DFT results

AuInGeSe$_2$S$_2$ (space group C2), +0.8% uniaxial strain along [100] by DFT-PBEsol (remark: doubtful) -> hole mass (harmonic mean over directions) 0.204 m_e
Li$_3$TaSe$_4$ (space group I$\bar{4}$2m) by DFT-r2SCAN -> hole mass (harmonic mean over directions) 1.401 m_e
SrGe$_2$I$_6$ (space group C2/m), +2% biaxial strain in the (001) plane, other dimensions held by rev-vdW-DF2 (remark: doubtful) -> hole mass (harmonic mean over directions) 0.918 m_e
Lu$_3$CuO$_6$ (space group P$\bar{1}$), +3% uniaxial strain along [010] by DFT-r2SCAN (remark: doubtful) -> hole mass (harmonic mean over directions) 1.397 m_e
Zn$_4$SSe$_3$ (space group Amm2) by DFT-PBEsol -> hole mass (harmonic mean over directions) 0.284 m_e
Pb$_3$MoO$_6$ (space group C2/m), -3% biaxial strain in the (001) plane, other dimensions held by WC -> hole mass (harmonic mean over directions) 0.550 m_e
C$_8$H$_6$Se$_2$ (space group P2$_1$/c), on the lattice of C8H6S2 by r²SCAN+D3(BJ) -> hole mass (harmonic mean over directions) 2.578 m_e
GaAl$_2$As$_3$ (space group P3m1), +3.6% biaxial strain in the (0001) plane by DFT-PBEsol -> hole mass (harmonic mean over directions) 0.138 m_e, mean in-plane stress, positive in tension 5.010 GPa
Ba3ZrTi2O9 (space group Pmm2), +1% biaxial strain in the (010) plane by DFT-r2SCAN (remark: doubtful) -> hole mass (harmonic mean over directions) 1.378 m_e
Pb7STe6 (space group C2/m), +1% biaxial strain in the (001) plane, other dimensions held by DFT-PBEsol (remark: doubtful) -> hole mass (harmonic mean over directions) 0.115 m_e
PbMg$_7$S$_6$Se$_2$ (space group P3m1) by PBEsol+D3(BJ) (remark: doubtful) -> hole mass (harmonic mean over directions) 0.756 m_e
MgLa2O4 (space group Cmce) by DFT-HSE06 (remark: doubtful) -> hole mass (harmonic mean over directions) 1.740 m_e
wurtzite CdTe (space group P6$_3$mc) by DFT-PBEsol -> hole mass (harmonic mean over directions) 0.171 m_e; vs experimental value: CdTe (F-43m): hole mass = 0.72 mₑ (of the heavy hole)
SO2 (space group Aea2), at 1 GPa by TM -> hole mass (harmonic mean over directions) 1.889 m_e
NbVO$_5$ (space group Cc), +2% uniaxial strain along [010] by LAK -> hole mass (harmonic mean over directions) 2.371 m_e
ZnY$_2$SnN$_4$ (space group I$\bar{4}$2m) by DFT-r2SCAN -> hole mass (harmonic mean over directions) 2.371 m_e